Calculated properties

At the r2SCAN level, Mo2C (R-3m) shows an electron phonon coupling lambda of 0.51, a three lowest branches share of lambda of 55 %, a superconducting temperature of 2.0 K, a superconducting temperature anisotropic of 2.1 K, a superconducting temperature by McMillan's formula of 2.3 K and a superconducting temperature by Allen and Dynes formula of 2.4 K. As measured, Mo2C (Pbcn) has an electron–phonon coupling constant of 0.51 (polycrystal, by McMillan's formula, inverted McMillan formula). As measured, Mo2C (phase not stated) has a superconducting temperature of 2.78 K (possibly carbon-deficient). At the r2SCAN with spin–orbit coupling level, valence-band holes in spinel Zr3N4 (remark: The undoped crystal's own electrons and holes change the coefficient by 10 μV/K or more up to 10¹⁸ per cm³ at 900 K, and the second set's often at heavier doping and lower temperature too. Those values hang on the gap, and on giving electrons and holes the same relaxation time. r2SCAN usually makes a gap too narrow. HSE06 gives these bands a gap of 1.59 eV) shows a Seebeck coefficient at 300 K (doping 1e+18 per cm³) of 622 μV/K, a Seebeck coefficient at 300 K (doping 1e+19 per cm³) of 424 μV/K, a Seebeck coefficient at 300 K (doping 1e+20 per cm³) of 232 μV/K and a Seebeck coefficient at 300 K (doping 1e+21 per cm³) of 84 μV/K. According to r2SCAN+rVV10, Bi4Mg5Ba (P-3m1, no. 164) has an isochoric specific heat at 298 K of 0.218 J/(g K). At the HSE06 level, the Sn(3d5/2) photoemission peak of pyrochlore Sn2Gd2O7 shows a binding energy from the valence band top of 480.68 eV. According to r2SCAN+rVV10, AlGaMgSe4 (I-4, no. 82) (300 K) has a median free path (heat carriers) of 89 nm, a median speed (heat carriers) of 2.2 km/s and a median lifetime (heat carriers) of 35 ps. At the r2SCAN level, InZn3AgS5 (P1, no. 1) (remark: without LO-TO splitting) shows a highest zone-center phonon frequency of 346 cm⁻¹. At the r2SCAN level, K2ZnN4H8 (P-1, no. 2) shows a mean phonon frequency (K) of 120 cm-1, a mean phonon frequency (Zn) of 155 cm-1, a mean phonon frequency (N) of 438 cm-1 and a mean phonon frequency (H) of 1590 cm-1. At the r2SCAN+U and HSE06 level, Cr2Mn3Ge3O12 garnet shows an electronic permittivity of 3.91, an ionic permittivity of 9.66, a refractive index of 1.98, a birefringence of 0.000, a reflectance below the gap of 0.108 and an electronic polarisability of 25.7 Å³ per formula unit.